hexagonal cadmium zinc telluride Cd2ZnTe3 (P6_3mc); HSE06@PBE; computed minimum direct band gap 1.294 eV
rhombohedral SnSiGe2 (R3m); PBEsol; density of states within about 0.2 eV of the Fermi energy 0.058 states/eV per atom
GeSi3O8 (P312), P312 order with 38% unlike pairs; PBE (remark: doubtful: it includes the strain energy of another functional's geometry); E_f -2.25 eV per atom
wurtzite InN (P63mc); PBEsol; incompressibility 135 GPa; vs experimental value: bulk modulus 125.5 GPa (wurtzite, fitted with unusually high pressure derivative 12.7, angle-dispersive X-ray diffraction)
orthorhombic Mn4NiZn5 intermetallic (Cmmm), biaxial ε∥ = +3%, (001) plane; PBEsol; density of states within about 0.2 eV of the Fermi energy 0.654 states/eV per atom; degree of spin polarisation around EF -31.79 %; largest on-site spin moment 2.862 μB; mean in-plane stress (negative in compression) 1.392 GPa
tetragonal cadmium mercury telluride Cd4HgTe5 (I-4), biaxial ε∥ = +1%, (001) plane; PBEsol; E(ε) − E(0) 0.842 meV per atom; mean in-plane stress (negative in compression) 0.390 GPa
Sn2SeTe, atomically thin sheet, +2% in-plane biaxial strain; HSE06@PBE; computed minimum direct band gap 1.213 eV
SrVAs2 (I4/mmm); TPSS (remark: doubtful); density of states within about 0.2 eV of the Fermi energy 0.623 states/eV per atom
ZrC (Fm-3m), on the lattice of ZrN; PBEsol; density of states within about 0.2 eV of the Fermi energy 0.143 states/eV per atom; Hill shear modulus 204.0 GPa; E_VRH 504.9 GPa; single-crystal elastic constant C11 685.5 GPa; single-crystal elastic constant C12 137.9 GPa; single-crystal elastic constant C44 167.3 GPa; vs experimental value: unstrained ZrC (Fm-3m): shear modulus 166 GPa (polycrystal, 298 K), Young's modulus 402 GPa (nanoindentation), C12 98.7 GPa (single crystal, 298 K, carbon-deficient, ZrC0.89 to ZrC0.94); unstrained ZrC (rock salt, Fm-3m): C11 472 GPa (single crystal), C44 159.3 GPa (single crystal)
In2GaTe4 (P3m1); LDA; volume 32.0 Å³ per atom
orthorhombic iron arsenide FeAs2 (Pnnm); RPBE; volume 15.7 Å³ per atom; vs experimental value: volume 15.23 Å³/atom (diffraction)
gallium nitride GaN, uniaxial strain ε = -1% along [1-100]; Stillinger-Weber (force field); E(ε) − E(0) 1.009 meV per atom; uniaxial tensile stress (negative in compression) -2.780 GPa
orthorhombic BAlAsSb (Pmm2); MACE-MPA-0 (machine-learned potential) (remark: doubtful: it relaxed to a cell whose proportions differ from the given one's by over 8%; without LO-TO splitting); highest-frequency Γ mode without LO–TO splitting 414 cm^-1
CuZnSTe (R3m); MACE-MPA-0 (machine-learned potential); single-crystal elastic constant C44 14.08 GPa; polycrystalline Poisson's ratio ν (Hill average) 0.370; polycrystalline P-wave velocity 3.727 km/s; polycrystalline transverse sound velocity 1.693 km/s; θD^el 199.5 K
monoclinic GeSiO4 (P2_1); HSE06@PBE; computed minimum direct band gap 6.258 eV
double perovskite Sr2MgWO6 (I4/m), biaxial ε∥ = -2.4%, (001) plane; PBE; volume 12.4 Å³ per atom